r²SCAN predicts that La2O6RuY (No. 14) (remark: the magnetic order is undecided) has a maximum magnetic moment on an individual atom of 0.66 Bohr magnetons, a volume magnetization μ0M of 0.08 T and an energy change from FM to the most stable non-FM ordering of 0.0 meV per magnetic atom.
r2SCAN+rVV10 gives TiRu2O7 (P42/mnm) a maximum magnetic moment on an individual atom of 1.10 Bohr magnetons and a volume magnetization μ0M of 0.00 T.
HSE06 gives NaO3Os (No. 148) a maximum magnetic moment on an individual atom of 1.34 Bohr magnetons, a volume magnetization μ0M of 0.00 T and an energy change from FM to the most stable non-FM ordering of -167 meV per magnetic atom. In the lab, NaO3Os (perovskite, Pnma) shows an ordered moment of 1 μB (for Os).
r²SCAN predicts that MnN2NbTi (No. 129) has a maximum magnetic moment on an individual atom of 2.61 Bohr magnetons, a volume magnetization μ0M of 0.00 T, a spin polarization ratio at the Fermi energy (absolute value) of 0.00 % and an energy change from FM to the most stable non-FM ordering of -130.1 meV per magnetic atom.
HSE06 predicts that LaLiO6Re2 (No. 146) has a maximum magnetic moment on an individual atom of 1.30 Bohr magnetons, a volume magnetization μ0M of 0.00 T and an energy change from FM to the most stable non-FM ordering of -363 meV per magnetic atom.
r²SCAN gives CuSnV2 (No. 44) a maximum magnetic moment on an individual atom of 1.83 Bohr magnetons, a volume magnetization μ0M of 0.02 T and a spin polarization ratio at the Fermi energy (absolute value) of 17 %.
r²SCAN gives Cu3MoO6 (No. 2) (remark: the magnetic order is undecided) a maximum magnetic moment on an individual atom of 0.62 Bohr magnetons, a volume magnetization μ0M of 0.20 T, a spin polarization ratio at the Fermi energy (absolute value) of 100 % and an energy change from FM to the most stable non-FM ordering of 2.1 meV per magnetic atom.
r²SCAN gives In2SnTi (No. 55) a maximum magnetic moment on an individual atom of 0.80 Bohr magnetons, a volume magnetization μ0M of 0.00 T, a spin polarization ratio at the Fermi energy (absolute value) of 0.00 % and an energy change from FM to the most stable non-FM ordering of -14 meV per magnetic atom.
r²SCAN gives Mn5Sc (No. 38) a maximum magnetic moment on an individual atom of 3.65 Bohr magnetons, a volume magnetization μ0M of 0.00 T, a spin polarization ratio at the Fermi energy (absolute value) of 0.00 % and an energy change from FM to the most stable non-FM ordering of -288.3 meV per magnetic atom.
r²SCAN gives Co7Ni (No. 225) a maximum magnetic moment on an individual atom of 1.99 Bohr magnetons, a volume magnetization μ0M of 1.86 T, a spin polarization ratio at the Fermi energy (absolute value) of 68 % and an energy change from FM to the most stable non-FM ordering of 117 meV per magnetic atom.
r2SCAN+U+rVV10 gives Cu2F2O (No. 15) a maximum magnetic moment on an individual atom of 0.70 Bohr magnetons, a volume magnetization μ0M of 0.00 T and an energy change from FM to the most stable non-FM ordering of -32 meV per magnetic atom.
r²SCAN gives CoFeMn2 (No. 216) (remark: the magnetic order is undecided) a maximum magnetic moment on an individual atom of 3.60 Bohr magnetons, a volume magnetization μ0M of 1.00 T, a spin polarization ratio at the Fermi energy (absolute value) of 26 % and an energy change from FM to the most stable non-FM ordering of -28 meV per magnetic atom.